Computed values

Calculations on the (1 1 0) face of rutile MoO2 (film thickness 13.9 Å) with r²SCAN yield a vacuum work function of 5.65 eV. Experimentally, MoO2 (monoclinic distorted rutile, P21/c) has a work function of 5.15 eV (VLEED).